First-principles data

- FePt<sub>4</sub>Pd<sub>4</sub> (No. 139): OFR2 (remark: doubtful: it includes the strain energy of another functional's geometry) formation energy -0.1 eV per atom
- Zr<sub>3</sub>Co<sub>2</sub>PdAl<sub>3</sub> (No. 189): vdW-DF-cx (remark: doubtful: it includes the strain energy of another functional's geometry) formation energy -0.6 eV per atom
- Zr<sub>4</sub>Ta<sub>2</sub>C<sub>5</sub> (No. 12): MS0 (remark: doubtful: it includes the strain energy of another functional's geometry) formation energy -0.8 eV per atom
- Cd<sub>2</sub>ZnNAs (No. 11): r2SCAN formation energy 0.1 eV per atom
- Sr<sub>2</sub>PdGe<sub>2</sub> (No. 12): vdW-DF3-opt2 (remark: doubtful: it includes the strain energy of another functional's geometry) formation energy -0.7 eV per atom
- Hf<sub>6</sub>Zr<sub>2</sub>C<sub>4</sub>N (No. 12): r²SCAN+SOC (remark: doubtful: it includes the strain energy of another functional's geometry) formation energy -1.1 eV per atom
- Mg<sub>2</sub>Cd<sub>4</sub>Se<sub>2</sub>S<sub>3</sub>Te (No. 8): MS0 (remark: doubtful: it includes the strain energy of another functional's geometry) formation energy -0.8 eV per atom
- Sc<sub>8</sub>FeCu<sub>2</sub> (No. 12): r2SCAN formation energy -0.1 eV per atom
- Tl<sub>2</sub>CSe<sub>2</sub>S (No. 9): r2SCAN formation energy -0.1 eV per atom
- Sr2IrGa2 (C2/m): r2SCAN formation energy -0.5 eV per atom
- TiRh<sub>2</sub>Al<sub>3</sub> (No. 123): PET-OMAD-S (machine-learned potential) formation energy -0.8 eV per atom
- Y<sub>2</sub>Lu<sub>2</sub>As<sub>2</sub>SbBi (No. 10): r2SCAN formation energy -1.4 eV per atom
- La<sub>3</sub>YZn<sub>3</sub>Ga (No. 160): r²SCAN+SOC (remark: doubtful: it includes the strain energy of another functional's geometry) formation energy -0.4 eV per atom
- TiNi<sub>3</sub> (No. 139): AM05 (remark: doubtful: it includes the strain energy of another functional's geometry) formation energy -0.5 eV per atom [measured: TiNi3 (P63/mmc): formation enthalpy -169 kJ/mol (by direct synthesis calorimetry)]
- In<sub>4</sub>AgAu<sub>7</sub>Bi<sub>2</sub>Sb<sub>2</sub> (No. 8): optB88-vdW (remark: doubtful: it includes the strain energy of another functional's geometry) formation energy 0.0 eV per atom
- ruthenium trioxide (No. 182): PBEsol formation energy -0.8 eV per atom
- BaCaAs<sub>2</sub> (No. 187): PET-OMat-S+D3(BJ) (machine-learned potential) formation energy -1.1 eV per atom
- SrSnS<sub>2</sub> (No. 31): WC formation energy -1.5 eV per atom
- AgLiCdSiSe<sub>4</sub> (No. 82): PBEsol formation energy -0.6 eV per atom
- Y<sub>5</sub>Te (No. 123): PBEsol formation energy -0.4 eV per atom
- Hf6CuAs2 (P-62m): r2SCAN formation energy -0.7 eV per atom
- Hf<sub>2</sub>Sn<sub>2</sub>PtSe<sub>10</sub> (No. 8), freestanding sheet, layer count 1: rVV10 formation energy -0.6 eV per atom
- Sb<sub>6</sub>S<sub>4</sub>Te<sub>5</sub> (No. 12): rVV10 formation energy -0.2 eV per atom
- La<sub>4</sub>Y<sub>4</sub>SnGe<sub>3</sub>O<sub>2</sub> (No. 38): SevenNet-0 (machine-learned potential) formation energy -1.5 eV per atom
- Ba<sub>4</sub>FeCuO<sub>4</sub>F<sub>4</sub> (No. 65): N12 (remark: doubtful: it includes the strain energy of another functional's geometry) formation energy -2.6 eV per atom
- Nb<sub>4</sub>AlB (No. 124): r2SCAN formation energy -0.4 eV per atom
- Pd<sub>4</sub>Co<sub>3</sub>CuO<sub>8</sub> (No. 166): r2SCAN formation energy -1.0 eV per atom
- FePt<sub>4</sub>Pd (No. 123): MACE-MPA-0 (machine-learned potential) formation energy -0.1 eV per atom
- MnFe<sub>3</sub>Sn<sub>2</sub>F<sub>12</sub> (No. 5): r2SCAN formation energy -2.4 eV per atom
- Ta<sub>5</sub>Mo<sub>2</sub> (No. 166): PBEsol formation energy -0.1 eV per atom
- Hg6TeSSe4 (Cm): PET-OMAD-S (machine-learned potential) formation energy -0.2 eV per atom
- MgIn<sub>2</sub>AlSn<sub>2</sub> (No. 72): PBEsol formation energy 0.0 eV per atom